Computed values

LaSiGeTaO8 (I-4m2, No. 119), (100) biaxial strain, ε_∥ = +1.5%, ε_⊥ = 0
functional: AM05
remark: doubtful
average electron effective mass: 2.13 m_0

WMoS4 (P-6m2, No. 187), -3% isotropic strain within the (0001) plane
functional: PBE+D3(BJ)
strain along the (0001) plane normal: 1.034 %

MoReS4, sheet, -3% biaxial strain in its plane
functional: r2SCAN+SOC
work function: 4.57 eV

Ga2AlAs2Sb (P3m1)
functional: DFT (LDA)
single-crystal elastic constant C44: 34.96 GPa
Poisson's ratio (Hill): 0.256
empirically estimated Vickers hardness: 5.793 GPa
speed of sound (longitudinal, polycrystalline): 4.828 km s⁻¹
speed of sound (shear waves, polycrystal): 2.764 km s⁻¹
Debye characteristic temperature from elastic data: 316.3 K

PbSi4C5 (I-4, No. 82)
functional: PET-OMat-S (machine-learned potential)
formation enthalpy: 0.13 eV atom⁻¹

β′-AgZn (Pm-3m, No. 221)
functional: DFT (LDA)
density of states within about 0.2 eV of the Fermi energy: 0.235 states/eV per atom
G_Hill: 30.06 GPa
aggregate Young's modulus Y (VRH): 83.84 GPa
single-crystal elastic constant C11: 141.3 GPa
single-crystal elastic constant C12: 128.4 GPa
single-crystal elastic constant C44: 72.28 GPa
measured: C11 = 101.9 GPa (ultrasonic pulse-echo data of Matsuo 1980), C44 = 54.8 GPa (ultrasonic pulse-echo data of Matsuo 1980)

CaSrNb2O6 (P4/mmm, No. 123)
functional: DFT-PBE
density of states within about 0.2 eV of the Fermi energy: 0.240 states/eV per atom

potassium tetrachloropalladate (K2PdCl4) (P4/mmm, No. 123), +1.5% isotropic strain within the (001) plane
functional: DFT-PBEsol
mean atomic volume: 29.1 Å³ per atom
measured: unstrained K2PdCl4 (P4/mmm): volume = 28.77 Å³/atom (diffraction)

Mn3Se2 (P4mm, No. 99)
functional: PET-OMat-S (machine-learned potential)
formation enthalpy: -0.17 eV atom⁻¹

Li3In2CoO6 (C2/m, No. 12)
functional: DFT (LDA)
remark: doubtful
hole effective mass (harmonic mean over directions): 4.891 m_0

ScInSe3 (P3m1)
functional: PBE+D3(BJ)
remark: without LO-TO splitting
ω_max(Γ): 328 1/cm

δ′-Ti2N (I41/amd)
functional: PW91
remark: doubtful: it includes the strain energy of another functional's geometry
formation enthalpy: -1.48 eV atom⁻¹
measured: Ti2N (P42/mnm): formation enthalpy = -397.4 kJ/mol, or -1.373 eV/atom (handbook value quoted as experimental)

D03 Fe3Ge
functional: DFT-r2SCAN
remark: doubtful
density of states within about 0.2 eV of the Fermi energy: 0.696 states/eV per atom

cubic lithium bismuthide (Fm-3m, No. 225), +2.4% isotropic strain within the (001) plane
functional: PBE+D3(BJ)
calculated smallest direct gap: 1.256 eV

Sc2InAl2N5 (R3m)
functional: MACE-MPA-0+D3(BJ) (machine-learned potential)
lowest zone-centre optic mode frequency (negative when imaginary): 104.7 1/cm

HfTa5C6 (C2/m), +2.25% shear strain between [010] and [001]
functional: DFT-PBEsol
density of states within about 0.4 eV of the Fermi energy: 0.301 states/eV per atom